DFT results

* tetragonal La₃FeAl₂O₉ (P4/mmm, no. 123): PET-OMat-S (machine-learned potential) cell volume per atom 11.2 Å³/atom
* rhombohedral TaW₆Mo (R-3m, no. 166): PET-OMat-S (machine-learned potential) cell volume per atom 16.3 Å³/atom
* RbSn3VO9 (P-6c2): PBE+U cell volume per atom 18.4 Å³/atom
* orthorhombic HfWO₅ (Pmn2₁, no. 31): PET-OMat-S (machine-learned potential) cell volume per atom 14.6 Å³/atom
* monoclinic Si₂GeC (Cm, no. 8), 16 GPa: PET-OMat-S (machine-learned potential) cell volume per atom 13.7 Å³/atom
* HfZr2TiO8 (Cm): DFT (PBEsol) cell volume per atom 13.4 Å³/atom
* L10 NiFe: AM05 cell volume per atom 10.7 Å³/atom; vs measured: volume 11.49 Å³/atom (diffraction)
* trigonal W₃MoS₂Se₆ (P3m1, no. 156), biaxially strained by -0.8% in the (0001) plane: CHGNet 0.3.0+D3(BJ) (machine-learned potential) cell volume per atom 19.2 Å³/atom
* Pb3Zn3S5Te (P3m1): DFT (PBE) cell volume per atom 28.9 Å³/atom
* Si (I-43m), at 1.5 GPa: SCC-DFTB (tight binding) cell volume per atom 22.0 Å³/atom; vs measured: Si (Fd-3m) at ambient pressure: volume 20.02 Å³/atom (298 K, diffraction)
* half-Heusler ScNiSb: DFT (PBEsol) cell volume per atom 18.3 Å³/atom
* HfSn2 (P6222), +1.2% biaxial strain in the (0001) plane: DFT (PBE) cell volume per atom 23.7 Å³/atom
* tetragonal Pb₂TiSnO₆ (I4/m, no. 87), biaxially strained by +0.5% in the (110) plane: SevenNet-0 (machine-learned potential) cell volume per atom 13.3 Å³/atom
* K3BiCl6 (Fm-3m): r2SCAN meta-GGA cell volume per atom 35.4 Å³/atom
* orthorhombic Ta₆NbC₇ (Immm, no. 71): DFT (PBEsol) cell volume per atom 10.9 Å³/atom
* orthorhombic BaPbSn₂O₆ (Amm2, no. 38), biaxially strained by -0.8% in the (001) plane: rev-vdW-DF2 cell volume per atom 14.0 Å³/atom